A neutral Sn antisite on the Pd site (Sn_Pd) (next to 10 Pd and 2 Sn) in rhombohedral SnPd₅ (R32, no. 155) (24-atom simulation cell) was studied in r²SCAN, where its electronic density of states near the Fermi level (within about 0.4 eV) equals 0.534 states/eV per atom.
cubic Pd₁₂W (Im3̄, no. 204) was studied in GGA-PBEsol, where its electronic density of states near the Fermi level (within about 0.4 eV) equals 1.135 states/eV per atom.
Within r²SCAN, TaW2Mo5 (I4/mmm) is found to have an electronic density of states near the Fermi level (within about 0.4 eV) of 0.459 states/eV per atom.
Within optPBE-vdW, triclinic TiZrSSe₃ (P1, no. 1) is found to have an electronic density of states near the Fermi level (within about 0.4 eV) of 0.241 states/eV per atom.
A neutral vacancy on the Hf sublattice (v_Hf) in rhombohedral Ta₂HfV₂C₅ (R3m, no. 160) (40-atom simulation cell) was studied in r²SCAN, where its electronic density of states near the Fermi level (within about 0.4 eV) equals 0.316 states/eV per atom.
Within r²SCAN, a substitutional Sn impurity at the As site (Sn_As) in tetragonal PdAsO₄ (I4₁md, no. 109) (1 in every 6 substituted) is found to have an electronic density of states near the Fermi level (within about 0.4 eV) of 0.296 states/eV per atom.
Within r2SCAN+SOC, a neutral vacancy on the Cl sublattice (V_Cl) (site 2 of 3) in monoclinic InLa₄Cl₅ (C2/m, no. 12) (30-atom simulation cell) is found to have an electronic density of states near the Fermi level (within about 0.4 eV) of 0.580 states/eV per atom.
Within HSE, neutral H in an interstitial position (Hᵢ) in tetragonal Al₆PtBa (P4/mmm, no. 123) (32-atom simulation cell) is found to have an electronic density of states near the Fermi level (within about 0.4 eV) of 0.236 states/eV per atom.
Within r²SCAN, a neutral O interstitial in CaMnRhP2 (I-4m2) (25-atom cell) is found to have an electronic density of states near the Fermi level (within about 0.4 eV) of 0.408 states/eV per atom.
A substitutional Ca impurity at the Sr site (Ca_Sr) in rhombohedral AuFeSr₂O₆ (R3̄, no. 148) (1 in every 6 substituted) was studied in GGA-PBEsol (remark: not the ground state; doubtful: the moment doesn't fit the electron count, so bands are partly filled on this k-mesh), where its electronic density of states near the Fermi level (within about 0.4 eV) equals 0.270 states/eV per atom, its spin polarization near the Fermi level equals -10.75 %, its total spin magnetic moment of the cell equals 10.69 μ_B and its max. atomic spin moment m_s equals 2.696 μ_B.
Within GGA-PBEsol, a substitutional W impurity at the Mo site (W_Mo) (site 3 of 4) in triclinic Mo₃Ta (P1̄, no. 2) (1 in every 24 substituted) is found to have an electronic density of states near the Fermi level (within about 0.4 eV) of 0.491 states/eV per atom.
A neutral vacancy on the S sublattice (V_S) (site 4 of 7) in monoclinic Re₂Mo₃S₇Te₃ (Cm, no. 8) (30-atom simulation cell) was studied in rVV10, where its electronic density of states near the Fermi level (within about 0.4 eV) equals 0.251 states/eV per atom.
Fe3Si (Fm-3m) was studied in AM05, where its electronic density of states near the Fermi level (within about 0.4 eV) equals 0.883 states/eV per atom, its spin polarization near the Fermi level equals -0.57 % and its max. atomic spin moment m_s equals 2.539 μ_B. In experiments on it, the ordered moment is 1.2 μB (for Fe).
A neutral Ag antisite on the Au site (Ag_Au) in trigonal Ag₂AuMg₃ (P3̄m1, no. 164) (36-atom simulation cell) was studied in r²SCAN (remark: doubtful), where its electronic density of states near the Fermi level (within about 0.4 eV) equals 0.254 states/eV per atom.
Within GGA-PBEsol, Cu substituting for Mg (14-fold site) in Mg8YZn4 (I4/mmm) (1 in 32) is found to have an electronic density of states near the Fermi level (within about 0.4 eV) of 0.351 states/eV per atom.
Within WC, a substitutional Ta impurity at the Nb site (Ta_Nb) in tetragonal Mo₆VNb (P4/mmm, no. 123) (1 in every 4 substituted) is found to have an electronic density of states near the Fermi level (within about 0.4 eV) of 0.556 states/eV per atom.
Within r2SCAN+SOC, Ti5Mo5Ge3Si3 (Cm) is found to have an electronic density of states near the Fermi level (within about 0.4 eV) of 0.529 states/eV per atom.
Hg substituting for Ga in SrPtGa (P-6m2) (1 in 8) was studied in LDA, where its electronic density of states near the Fermi level (within about 0.4 eV) equals 0.579 states/eV per atom.
A substitutional Ti impurity at the Ta site (Ti_Ta) (site 2 of 2) in rhombohedral Nb₄Ta₃C₇ (R3̄m, no. 166) (16.7% Ti doping) was studied in r2SCAN+SOC, where its electronic density of states near the Fermi level (within about 0.4 eV) equals 0.327 states/eV per atom.
A neutral vacancy on the Mg sublattice (V_Mg) (site 1 of 3) in tetragonal GaCuMg₆O₈ (P4/mmm, no. 123) (32-atom simulation cell) was studied in MS-B86bl, where its electronic density of states near the Fermi level (within about 0.4 eV) equals 0.103 states/eV per atom.
Within HSE, a neutral Hf antisite on the Zr site (Hf_Zr) (site 2 of 3) in rhombohedral WZr₃HfC₅ (R3m, no. 160) (30-atom simulation cell) (remark: doubtful: the cells may differ in a second way, such as a distortion that only some of them made, so their differences needn't come from the stated change) is found to have an electronic density of states near the Fermi level (within about 0.4 eV) of 0.136 states/eV per atom.
RhPd8 (I4/mmm) was studied in r²SCAN, where its electronic density of states near the Fermi level (within about 0.4 eV) equals 1.739 states/eV per atom.
hexagonal CuCaP (P6₃/mmc, no. 194) was studied in LDA (remark: doubtful: the average over energy may be far from the value at the Fermi level itself, and can even change the other way), where its electronic density of states near the Fermi level (within about 0.4 eV) equals 0.218 states/eV per atom.
cubic IrFeV₆ (Pm3̄, no. 200) was studied in BEEF-vdW, where its electronic density of states near the Fermi level (within about 0.4 eV) equals 0.862 states/eV per atom.